crystal & symmetry & system & functional & remark & result & lab value \\
\hline
α-quartz SiO2 & P3221 & (0001) surface, 5.5 Å film & MACE-MPA-0 (machine-learned potential) & - & surface energy 2.20 J/m^2 & SiO2 (quartz, P3121): mean surface energy 0.78 J/m² (powder) \\
Na2ThF6 & P-62m & neutral O interstitial, 27-atom cell, from the pure elements & r²SCAN+rVV10 & doubtful: it includes the strain energy of another functional's geometry & defect formation energy 2.35 eV & - \\
WVS4 & P-6m2, hexagonal & neutral sulfur vacancy (Vac_{S}) (next to 3 W), 24 atoms per supercell, pure elements as reference & r²SCAN+D3(BJ) & - & defect formation energy 3.52 eV & - \\
ordered Hf0.75Zr0.25O2 & P-4m2, tetragonal & - & PBEsol & - & computed widest gap in the density of states around EF 4.366 eV; computed energy separation between the highest filled and lowest empty states 4.366 eV & - \\
3R-gallium(II) selenide & - & atomically thin sheet, N = 2 layers & r²SCAN+D3(BJ) & - & valence band maximum below the vacuum level 5.74 eV & GaSe (phase not stated): ionisation energy 5.4 eV \\
cadmium(II) chloride & R-3m, rhombohedral & atomically thin sheet, N = 2 layers & PBE+SOC & - & computed band gap Eg 3.72 eV & bulk CdCl2 (R-3m): band gap 6.4 eV (single crystal, near-normal-incidence reflectance) \\
ordered MgS0.5Te0.5 & Cm, monoclinic & bismuth dopant on a tellurium site (BiTe), ε_biaxial = +2.4%, strain plane (11-20) in the ordered-cell basis, doping level 1/8 & PBE0@PBE & doubtful & computed widest gap in the density of states around EF 1.541 eV; computed energy separation between the highest filled and lowest empty states 1.541 eV & - \\
AgP2BiSe6 & R-3, rhombohedral & atomically thin sheet, N = 3 layers & PBE+D3(BJ) & - & cleavage energy 0.36 J/m^2 & - \\
Y3ScCu4 & Im-3m, cubic & calcium dopant on a scandium site (CaSc), 1/4 substitution & PBE & - & average DOS within approximately ±0.4 eV of the Fermi level 0.748 states/eV per atom & - \\
spinel tin(IV) nitride & - & - & PBE & - & cell parameter a 9.142 angstrom & a = 9.037 Å (powder, neutron diffraction) \\
CoPdSi2(100) surface & P2_1, monoclinic & film thickness 4.6 Å & r2SCAN & - & average DOS within approximately ±0.2 eV of the Fermi level 0.521 states/eV per atom & - \\
NaLi3F4 & Pm-3m & - & r²SCAN+D4 & - & volume per atom 9.2 Å3/atom & - \\
vanadium disulfide & P-3m1, trigonal & - & SevenNet-l3i5 (machine-learned potential) & doubtful: it includes the strain energy of another functional's geometry & formation energy per atom -0.82 eV per atom & - \\
diamond cubic Si & Fd-3m & (111) surface, 18.9 Å film, hydrogen-capped & HSE06 & - & electron affinity (EA) 3.63 eV & - \\
TiTa(010) surface & Cmmm, orthorhombic & film thickness 11.5 Å & EAM (force field) & - & surface energy 1.65 J/m^2 & - \\
In4GaSbAs4 & Imm2, orthorhombic & - & PET-OMat-S (machine-learned potential) & - & K0 47 GPa & - \\
Pd4Se(001) surface & P-42_1c, tetragonal & film thickness 8.5 Å & r2SCAN & - & surface energy 1.28 J/m^2 & - \\
NbMoReS6 & Cm, monoclinic & atomically thin sheet, 1-layer slab & r²SCAN+D3(BJ)-ATM & doubtful & CBM effective mass 0.76 m_e & - \\
sodium bismuth sulfide & Fdd2, orthorhombic & - & revTPSS & doubtful: it includes the strain energy of another functional's geometry & formation energy per atom -0.79 eV per atom & - \\
Sn3Ge4C3 & Cm, monoclinic & - & PBE & - & mean C–neighbor distance (4 nearest neighbors) 2.199 angstrom & - \\
InGaPSb & R3m, rhombohedral & - & r2SCAN & - & average DOS within approximately ±0.4 eV of the Fermi level 0.122 states/eV per atom & - \\
Na2PtO2 & Immm, orthorhombic & - & PBE & - & volume per atom 14.2 Å3/atom & volume 13.71 Å³/atom (diffraction) \\
B33 HfNi & Cmcm & (001) surface, 4.1 Å film & PBE & - & average nearest-neighbour interatomic distance 2.494 angstrom; slab thickness d between the centres of the outermost atoms 1.961 angstrom; minimum interatomic distance 2.494 angstrom & - \\
K4CdAs2 & R-3m, rhombohedral & - & PET-OMat-S (machine-learned potential) & - & modulus of rigidity (Hill average) 7.09 GPa; VRH-averaged elastic modulus E 18.19 GPa; C11 25.05 GPa; C12 7.47 GPa; C13 7.46 GPa; C33 31.60 GPa & - \\